DFT results

cubic dicalcium silicide; LAK; average volume per atom: 30.5 Å^3/atom
Ti5VNi4 (space group P4/m); r2SCAN; net spin moment: 0.07 Bohr magnetons per atom
Cr2RuSb6 (space group Pnnm); r²SCAN+rVV10; average volume per atom: 22.4 Å^3/atom
CrTiNb₈O₇ (space group P4/mmm), double counting: following, bands: pbesol, kelvin: 600; PBEsol+DMFT at 600 K, paramagnetic; DMFT bandgap Eg in the PM phase: 0.0 eV; DMFT mass enhancement: 1.21; Sommerfeld coefficient γ per formula unit from DMFT: 26.9 mJ/(mol K²); largest PM-state long-lived site magnetic moment along one axis calculated with DMFT: 0.44 μB; maximum instantaneous local moment along a single axis (DMFT): 2.05 μB
TiMo3Sn2 (space group P3m1); r2SCAN; ρ: 7.35 g/cm3; formation energy with respect to competing phases: 69 meV per atom; cohesive energy (E_coh): 4.74 eV/atom; density of states at the Fermi energy: 0.44 per eV per atom
PdOs₂O₆ (space group Immm); r2SCAN; largest atomic magnetic moment: 0.59 μB; volume magnetization μ0M: 0.00 T; E(lowest non-FM order) − E(FM): -23 meV per magnetic atom
AlTi2N3 (space group P63mc); r2SCAN; formation energy per atom: -1.71 eV/atom
BaRhO3 (space group Pnma); PBEsol; average volume per atom: 14.2 Å^3/atom [measured: BaRhO3 (P63/mmc): volume 13.78 Å³/atom (diffraction)]
CoGa₄Al (space group I4/mcm); r2SCAN; ρ: 6.59 g/cm3; formation energy with respect to competing phases: 39 meV per atom; cohesive energy (E_coh): 3.42 eV/atom; density of states at the Fermi energy: 0.36 per eV per atom
gadolinium pyrosilicate (Gd₂Si₂O₇) (space group Pnma); r2SCAN (remark: the magnetic order is undecided); largest atomic magnetic moment: 6.85 μB; volume magnetization μ0M: 0.00 T; E(lowest non-FM order) − E(FM): -1 meV per magnetic atom
Cu₃CoFe₈O₁₆ (space group Pmna); r2SCAN; calculated energy band gap: 0.41 eV
Sb₂Po₂Te (space group P3̄m1); r²SCAN+rVV10; net spin moment: 0.00 Bohr magnetons per atom
HgNiO₂ (space group R3̄m), start: HSE06; spin-polarised G0W0@HSE06; separation between the conduction band edge and the lowest unoccupied d level in G₀W₀ starting from HSE06: 3.00 eV
Ba₂OI₂ (space group Ibam); r2SCAN; net spin moment: 0.00 Bohr magnetons per atom
CaSiAs₂S₆ (space group P1); r2SCAN; ρ: 2.61 g/cm3; formation energy with respect to competing phases: 42 meV per atom; cohesive energy (E_coh): 3.80 eV/atom
Y₃O₃TeCl (space group P4/nmm); diffusion Monte Carlo on cohesion (with LDA's fixed nodes); E_coh (DMC): 6.47 eV/atom
thortveitite (Sc2Si2O7) (space group C2/m); HSE06; HSE06 bulk modulus: 174 GPa; shear modulus calculated with the HSE06 hybrid functional: 80 GPa; modulus of elasticity (HSE06): 207 GPa [measured: Young's modulus 229 GPa (beta (type C), ceramic, 300 K, nanoindentation)]
CaBe₃O₄ (space group Ama2); HSE06; net spin moment: 0.00 Bohr magnetons per atom
Cs₂Cm₂O₅ (space group P1̄); r2SCAN; ρ: 7.12 g/cm3; formation energy with respect to competing phases: 31 meV per atom; cohesive energy (E_coh): 5.00 eV/atom; density of states at the Fermi energy: 0.49 per eV per atom
MgTaO (space group Cm); r2SCAN; formation energy with respect to competing phases: 52 meV per atom; cohesive energy (E_coh): 6.10 eV/atom
Ta₃Fe₂Si (space group C2/m); r2SCAN (remark: the magnetic order is undecided); net spin moment: 0.00 Bohr magnetons per atom
Fe3CoSi4 (space group R3), double counting: fixed, bands: r2scan, kelvin: 600; r²SCAN+DMFT at 600 K with a fixed double counting, paramagnetic; DMFT bandgap Eg in the PM phase: 0.0 eV; DMFT mass enhancement: 1.50; Sommerfeld coefficient γ per formula unit from DMFT: 31.5 mJ/(mol K²); largest PM-state long-lived site magnetic moment along one axis calculated with DMFT: 0.30 μB; maximum instantaneous local moment along a single axis (DMFT): 1.59 μB
KPd₆TiS₈ (space group Pm3̄); r2SCAN; calculated energy band gap: 0.00 eV
Cu₁₂Fe₁₇RuO₄₀ (space group C2/m); r2SCAN; ρ: 5.55 g/cm3; formation energy with respect to competing phases: 36 meV per atom; cohesive energy (E_coh): 4.82 eV/atom
YBiIn₂O₆ (space group R3); r²SCAN+rVV10; formation energy per atom: -2.22 eV/atom
KPbP (space group R3m), spin polarisation off; r²SCAN+rVV10; formation energy per atom: -0.38 eV/atom
Be₂Sc₃O₂N₃ (010) (space group Cmc2₁); r2SCAN; specific surface energy: 1.15 J/m²
Ge2Sb4Se3 (space group R-3m); r²SCAN+D4; formation energy per atom: -0.11 eV/atom
indium antimonide (InSb) (space group P3̄m1); the RPA on formation and cohesion (on r²SCAN's orbitals); formation energy from exact exchange plus RPA correlation (EXX+RPA): -0.11 eV/atom; cohesive energy in the random-phase approximation: 2.71 eV/atom [measured: InSb (F-43m): cohesive energy 523 kJ/mol (enthalpy of atomization); InSb (zincblende, F-43m): formation enthalpy -30.5 kJ/mol (300 K)]
ZrRu₂O₆ (space group P2₁/c); r2SCAN; average volume per atom: 10.9 Å^3/atom
Ca₂C₃ (space group C2/m); derived from diffusion Monte Carlo on cohesion (with LDA's fixed nodes) and from the RPA on formation and cohesion (on r²SCAN's orbitals); amount by which the random phase approximation underestimates the cohesive energy: 0.35 eV/atom
CoIn₂Te₄ (space group P3m1); r²SCAN+rVV10 (remark: the magnetic order is undecided); net spin moment: 0.00 Bohr magnetons per atom